Benchmark for Cs8Ga5H15 (Fd-3)

Volume. Calculations give 22.99 Å³/atom with r2SCAN. Experiment gives 23.18 Å³/atom (298 K, diffraction).